{"compound": "rock-salt CaSe", "space_group": "No. 225", "method": "PET-OMat-S (machine-learned potential)", "volume [Å³/atom]": 27}
{"compound": "Ag₄FeNi₃O₈", "space_group": "No. 12", "method": "PBE+U", "volume [Å³/atom]": 12}
{"compound": "Cu3Al2S6", "space_group": "R3", "method": "SevenNet-l3i5 (machine-learned potential)", "volume [Å³/atom]": 20}
{"compound": "ScCr₄Mn", "space_group": "No. 164", "method": "DFT (PBE)", "volume [Å³/atom]": 14}
{"compound": "ordered AlP₀.₅Sb₀.₅", "space_group": "No. 156", "method": "DFT (PBE)", "volume [Å³/atom]": 25}
{"compound": "Ti₃CN₂", "space_group": "No. 12", "system": "chemically ordered, Immm", "method": "PET-OMAD-S (machine-learned potential)", "volume [Å³/atom]": 9}
{"compound": "In₄PAs₂Sb", "space_group": "No. 38", "system": "-1.6% [010] uniaxial strain", "method": "DFT (r2SCAN)", "volume [Å³/atom]": 29}
{"compound": "CuPt-ordered GaAs₀.₅Sb₀.₅", "space_group": "No. 160", "method": "DFT (PBEsol)", "volume [Å³/atom]": 26}
{"compound": "Hf2AlN3", "space_group": "Immm", "system": "at 12 GPa", "method": "PET-OMat-S (machine-learned potential)", "volume [Å³/atom]": 10}
{"compound": "tetragonal Ruddlesden-Popper Sr3Hf2O7", "space_group": "I4/mmm", "system": "+0.8% biaxial strain in the (001) plane", "method": "DFT (PBE)", "volume [Å³/atom]": 15}
{"compound": "stannite-type Cu₂CdSnS₄", "method": "DFT (PBE)", "volume [Å³/atom]": 22}
{"compound": "Cd4ZnSe5", "space_group": "I-4m2", "method": "PET-OMat-S (machine-learned potential)", "volume [Å³/atom]": 29}
{"compound": "Au7Zn", "space_group": "P2/m", "system": "+0.75% uniaxial strain along [010]", "method": "MACE-MPA-0 (machine-learned potential)", "volume [Å³/atom]": 18}
{"compound": "Bi₂Te₃", "space_group": "No. 166", "system": "(0001)-plane biaxial strain: -1.2%", "method": "PBE+D3(BJ)", "volume [Å³/atom]": 33, "expt.": "unstrained Bi2Te3 (R-3m): volume = 33.95 Å³/atom (diffraction)"}
{"compound": "PtNi₃Ge₂Si₂", "space_group": "No. 6", "system": "(001)-plane biaxial strain: -0.5%", "method": "DFT (PBE)", "volume [Å³/atom]": 14}
{"compound": "BiSb₃Se₂Te₄", "space_group": "No. 8", "method": "PBE+D3(BJ)", "volume [Å³/atom]": 30}
{"compound": "BaZn₂Sn₂", "space_group": "No. 129", "system": "(001)-plane biaxial strain: +2%", "method": "DFT (PBEsol)", "volume [Å³/atom]": 25, "expt.": "unstrained BaZn2Sn2 (P4/nmm): volume = 24.92 Å³/atom (diffraction)"}
{"compound": "SnPtS4", "space_group": "P3m1", "system": "-0.8% biaxial strain in the (0001) plane", "method": "PBE+D3(BJ)", "volume [Å³/atom]": 20}
{"compound": "TiMoVN₃", "space_group": "No. 44", "method": "AM05", "volume [Å³/atom]": 9}
{"compound": "MnTi₂SnO₆", "space_group": "No. 146", "system": "(0001)-plane biaxial strain: +1.5%", "method": "DFT (PBEsol)", "volume [Å³/atom]": 12}
{"compound": "TaMo₅", "space_group": "No. 10", "system": "-1.5% [010] uniaxial strain", "method": "EAM (force field)", "volume [Å³/atom]": 16}
{"compound": "Mn₂NiS₂Se", "space_group": "No. 156", "system": "(11-20)-plane biaxial strain: -2%", "method": "DFT (PBEsol)", "volume [Å³/atom]": 15}
{"compound": "SnSi3", "space_group": "P3m1", "system": "at 3 GPa", "method": "GFN1-xTB (tight binding)", "volume [Å³/atom]": 23}
{"compound": "wurtzite ZnSe", "space_group": "P63mc", "method": "DFT (PBEsol)", "volume [Å³/atom]": 22, "expt.": "volume = 22.39 Å³/atom (diffraction)"}
{"compound": "GaAl₂Sb₂As", "space_group": "No. 156", "method": "DFT (PBEsol)", "volume [Å³/atom]": 27}
{"compound": "Mg3ZnO4", "space_group": "Cmmm", "system": "-0.8% uniaxial strain along [010]", "method": "DFT (PBE)", "volume [Å³/atom]": 10}
{"compound": "Ag₃SI", "space_group": "No. 146", "method": "DFT (PBE)", "volume [Å³/atom]": 24, "expt.": "volume = 23.27 Å³/atom (diffraction)"}
{"compound": "BaMgTe₂O₇", "space_group": "No. 40", "system": "-1.5% [100] uniaxial strain", "method": "PET-OMat-S (machine-learned potential)", "volume [Å³/atom]": 15, "expt.": "unstrained BaMgTe2O7 (Ama2): volume = 14.04 Å³/atom (296 K, diffraction)"}
{"compound": "Co₃Al₃Si₄", "space_group": "No. 229", "method": "DFT (PBE)", "volume [Å³/atom]": 13}
{"compound": "Au₄Ag₅Sn₃", "space_group": "No. 156", "system": "(0001)-plane biaxial strain: -2.4%", "method": "DFT (PBEsol)", "volume [Å³/atom]": 18}
{"compound": "ZrSiTe", "space_group": "No. 129", "method": "DFT (PBEsol)", "volume [Å³/atom]": 21, "expt.": "volume = 21.66 Å³/atom (295 K, diffraction)"}
{"compound": "Ni2PdSn", "space_group": "Fm-3m", "method": "PET-OMat-S (machine-learned potential)", "volume [Å³/atom]": 14}